First-principles data

At the HSE12s level, intermetallic Sr4Mg5La(110) surface (space group P4/mmm, no. 123) (11.5 Å thick film) shows a theoretical band gap of 0.00 eV.
According to DFT (LDA), uranium dibismuthide(100) surface (space group P4/nmm, no. 129) (8.8 Å thick film) (remark: not the ground state) has a theoretical band gap of 0.00 eV. Measurements on bulk UBi2 (P4/nmm) find a band gap of 0 eV (a metal, no gap).
At the DFT-HSE06 level, intermetallic Au6Sn2Bi(001) surface (space group C2/c, no. 15) (3.5 Å thick film) shows a theoretical band gap of 0.00 eV.
According to DFT-HSE06, the lanthanum zinc arsenide LaZn2As2 (space group P-3m1, no. 164) has a theoretical band gap of 0.00 eV.
At the DFT-HSE06 level, Mg2Pt2Rh2ScTi (space group P-42m, no. 111) shows a theoretical band gap of 0.00 eV.
At the DFT-HSE06 level, the osmium ruthenium iron phosphide OsRuFe2P4 (space group Pm, no. 6) shows a theoretical band gap of 0.00 eV.
According to BEEF-vdW, GeSb2Ti5(101) surface (space group I4/mcm, no. 140) (9.2 Å thick film) has a theoretical band gap of 0.00 eV.
According to DFT-PBEsol, the (100) face of lanthanum nickel silicide LaNi2Si2 (space group P4/nmm, no. 129) (6.1 Å thick film) has a theoretical band gap of 0.00 eV.
According to HSE12, AsBa2GeN (space group P2_1/m, no. 11) has a theoretical band gap of 0.67 eV.
According to DFT-r2SCAN, intermetallic Mn4GaAl5(010) surface (space group C2/m, no. 12) (7.9 Å thick film) has a theoretical band gap of 0.00 eV.
According to DFT-HSE06, the (110) surface of La4Pd2Sn5 (space group C2/m) (4.3 Å film) has a theoretical band gap of 0.00 eV.
At the DFT-HSE06 level, the (001) surface of Sr2SiF8 (space group C2/m) (4.4 Å film) shows a theoretical band gap of 8.27 eV.